Computed values

MACE-MPA-0+D3(BJ) (machine-learned potential) run on niobia (I4/mmm, tetragonal) finished: formation energy from the elements = -2.51 eV atom⁻¹; vs expt.: Nb2O5 (phase not stated): formation enthalpy = -1940 kJ/mol (298 K)
PBE+D3(BJ) run on AgSbCl2I2 (P3m1) finished: formation energy from the elements = -0.46 eV atom⁻¹
PBE run on Hg3Se2Te (P-3m1, trigonal), in the unit cell of Pb3Se2Te finished: computed band gap = 0.00 eV
HSE06 run on GeSSe, isolated sheet finished: computed smallest valence-to-conduction band gap at the same k-point = 1.419 eV
SCAN run on O8Ti3W (C2/m, monoclinic) finished: net magnetic moment μ = 0.17 Bohr magnetons per atom
PET-OMat-S (machine-learned potential) run on Si2TiW (R-3m, rhombohedral) finished: second-order elastic constant C44 = 95.65 GPa, polycrystalline Poisson's ratio ν (Hill average) = 0.349, longitudinal wave velocity of the polycrystalline aggregate = 5.155 km s⁻¹, vt (polycrystal) = 2.485 km s⁻¹, Debye temperature (elastic) = 329.3 K
PBEsol run on Sn2SSe (Cm) finished: formation energy from the elements = -0.47 eV atom⁻¹
GFN1-xTB (tight binding) run on CuAu-ordered Ga0.5Al0.5As, under biaxial strain of +1% in the (001) plane finished: lowest zone-centre optic mode frequency (negative when imaginary) = 59.20 1/cm
LDA run on NiPd4Pt3Si8 (Pm, monoclinic), uniaxially strained by +3% along [100] finished: volume per atom = 14.3 Å^3/atom
PBE run on platinum diarsenide (Pa-3, cubic) finished: Hill shear modulus = 83.28 GPa, aggregate Young's modulus Y (VRH) = 206.8 GPa, second-order elastic constant C11 = 287.4 GPa, second-order elastic constant C12 = 56.52 GPa, second-order elastic constant C44 = 66.78 GPa, polycrystalline Poisson's ratio ν (Hill average) = 0.242
PW91 run on rutile ruthenium oxide, uniaxially strained by -0.5% along [001] finished: volume per atom = 10.6 Å^3/atom; vs expt.: unstrained RuO2 (P42/mnm): volume = 10.45 Å³/atom (diffraction)
LDA run on cobalt dichloride (P-3m1, trigonal) finished: volume per atom = 17.4 Å^3/atom; vs expt.: CoCl2 (R-3m): volume = 21.09 Å³/atom (diffraction)